BaPtSi3 (I4mm): theory against experiment

Superconducting temperature
- calculated, r2SCAN, by McMillan's formula: 2.3 K
- calculated, r2SCAN, by Allen and Dynes formula: 2.3 K
- calculated, DFT-r2SCAN: 2 K
- calculated, isotropic Eliashberg theory in r2SCAN: 2.2 K
- calculated, isotropic Eliashberg theory in PBEsol: 1 K
- calculated, PBEsol + spin-orbit coupling, by McMillan's formula: 1.1 K
- calculated, anisotropic Eliashberg theory in PBEsol: 1.1 K
- calculated, anisotropic Eliashberg theory in r2SCAN: 2.4 K
- calculated, PBEsol + spin-orbit coupling, by Allen and Dynes formula: 1.2 K
- calculated, Eliashberg theory (on r2SCAN's linear response, with PBEsol's spin-orbit correction), by isotropic Eliashberg theory: 2 K
- calculated, PBEsol + spin-orbit coupling: 0.96 K
- expt.: 2.25 K (BaNiSn3 type)

Debye temperature
- calculated, DFT-r2SCAN: 352 K
- expt.: 345 K (BaNiSn3 type, resistivity, Bloch-Grüneisen fit)

Band gap
- calculated, rMS-RPBEl: 0.00 eV
- calculated, DFT-PBE: 0.00 eV
- calculated, HISS+SOC: 0.00 eV
- calculated, DFT-PBEsol: 0.00 eV
- calculated, TM: 0.00 eV
- calculated, GAM: 0.00 eV
- calculated, LAK: 0.00 eV
- calculated, HISS: 0.00 eV
- calculated, PBEsol+SOC: 0.00 eV
- calculated, HSE12s: 0.00 eV
- calculated, DFT (LDA): 0.00 eV
- calculated, PW91: 0.00 eV
- calculated, DFT-r2SCAN: 0.00 eV
- calculated, DFT-HSE06: 0.00 eV
- expt.: 0 eV (BaNiSn3 type, a metal, no gap)

Lattice constant a
- calculated, DFT-PBEsol: 4.384 Å
- calculated, DFT-r2SCAN: 4.422 Å
- expt.: 4.408 Å (single crystal, single-crystal X-ray diffraction)
- expt.: 4.401 Å (BaNiSn3 type)
- expt.: 4.409 Å (X-ray powder diffraction)

Lattice constant c
- calculated, DFT-r2SCAN: 10.09 Å
- calculated, DFT-PBEsol: 9.977 Å
- expt.: 10.017 Å (single crystal, single-crystal X-ray diffraction)
- expt.: 10.013 Å (X-ray powder diffraction)

Electron-phonon coupling
- calculated, linear response in PBEsol: 0.46
- calculated, linear response in r2SCAN: 0.54
- calculated, DFT-r2SCAN: 0.52
- calculated, Eliashberg theory (on r2SCAN's linear response, with PBEsol's spin-orbit correction): 0.53
- calculated, DFT-PBEsol: 0.459
- calculated, PBEsol + spin-orbit coupling: 0.46
- expt.: 0.5 (BaNiSn3 type, by McMillan's formula, assuming mu* = 0.13)